DFT results

r²SCAN+rVV10 predicts that Ag5InO4 (P2/m) has a theoretical VBM–CBM gap of 0.00 eV.

DD-r²SCANH gives GaSeI (C2/m) (on the lattice of AlSeI) a theoretical smallest valence-to-conduction band gap at the same k-point of 2.811 eV.

PBEsol gives ordered Ba0.5Sr0.5F (C2/m) an average volume per atom of 27.5 Å³/atom.

LDA gives CsRbGe2F6 (Pm) a theoretical VBM–CBM gap of 3.19 eV.

r2SCAN gives Hg4CdSSe4 (Imm2) an average volume per atom of 28.8 Å³/atom.

PBEsol gives LiGdPtGe2 (I-4m2) a ρ_calc of 9.574 g/cm3, an average distance from each atom to its closest neighbor of 2.594 angstrom, an a-axis length of 4.054 angstrom, a lattice parameter c of 10.65 angstrom and a mean distance between the lithium site and the 8 closest atoms of 2.677 angstrom.

mBEEF predicts that Co3PtGeSi3 (R3) has an average DOS within approximately ±0.2 eV of the Fermi level of 0.442 states/eV per atom.

PBEsol gives Sr3BAsO3 (P63/mmc) (remark: without LO-TO splitting) a maximum zone-center phonon frequency (no LO-TO splitting) of 1237 cm-1.

Tersoff (force field) predicts that beta-cristobalite SiO2 (I-42d) (+3% shear strain between [110] and [001]) (remark: without LO-TO splitting) has a maximum zone-center phonon frequency (no LO-TO splitting) of 1233 cm-1. Experiment gives unstrained SiO2 (rutile (stishovite), P42/mnm) a highest zone-centre phonon of 967 cm⁻¹ (Raman scattering).

PBEsol predicts that SrCaSn2N4 (P4mm) (remark: without LO-TO splitting) has a maximum zone-center phonon frequency (no LO-TO splitting) of 697 cm-1.

r2SCAN gives CoPt7 (I4/mmm) a theoretical VBM–CBM gap of 0.00 eV.

LDA predicts that LaCu2BiO2S2 (P4mm) has a CBM effective mass of 0.30 m_0.

G0W0+BSE predicts that Li2H4O2BrI (Pmm2) (-0.5% uniaxial strain along [001]) has a refractive index at λ = 589 nm from the Bethe–Salpeter equation of 1.813.

SOGGA11 gives ZnTlInSnP4 (I-4) a ΔEf of -0.09 eV atom⁻¹.

MACE-MPA-0+D3(BJ) (machine-learned potential) gives Rb2Cu2SSe (Amm2) a ΔEf of -0.69 eV atom⁻¹.

PET-MAD-S 1.6 (machine-learned potential) gives YTlSSe (P-6m2) a C44 of 20.86 GPa, a polycrystalline Poisson's ratio ν (Hill average) of 0.257, a polycrystalline P-wave velocity of 3.517 km s⁻¹, a transverse wave speed cT in a polycrystalline solid of 2.012 km s⁻¹ and a ΘD (elastic) of 220.0 K.

r²SCAN+SOC predicts that ordered Ta2Mo0.5W2.5 (P4/mmm) has a ΔEf of -0.10 eV atom⁻¹.

PET-OMat-S (machine-learned potential) predicts that WMoNiAl (F-43m) has a polycrystalline P-wave velocity of 5.170 km s⁻¹, a transverse wave speed cT in a polycrystalline solid of 2.388 km s⁻¹ and a ΘD (elastic) of 329.2 K.

PBEsol gives Lu3TaO7 (C2221) (remark: without LO-TO splitting) a maximum zone-center phonon frequency (no LO-TO splitting) of 895 cm-1.

r2SCAN predicts that AgAlS2 (Pna21) has an a-axis length of 6.597 angstrom, a b of 8.006 angstrom, a lattice parameter c of 6.456 angstrom, a ρ_calc of 3.876 g/cm3, an average distance from each atom to its closest neighbor of 2.324 angstrom and a shortest S–X distance (X in the first shell) of 2.249 angstrom. Experimentally, AgAlS2 (chalcopyrite, I-42d) has a density of 3.94 g/cm³.

r2SCAN predicts that Ba2Au2Sn (C2/m) has an average volume per atom of 30.5 Å³/atom.

LDA predicts that PtCu2 (P-62m) has an average DOS within approximately ±0.2 eV of the Fermi level of 0.454 states/eV per atom.

HSE06 gives B19 TiPd (Pmma) (+1.12% shear strain between [001] and [100]) (remark: without LO-TO splitting) a maximum zone-center phonon frequency (no LO-TO splitting) of 246 cm-1.

r2SCAN gives CoNi3Si8 (Pm-3m) an electron-phonon coupling strength λ of 0.162 and an electronic mean free path at T = 300 K of 29.82 nm.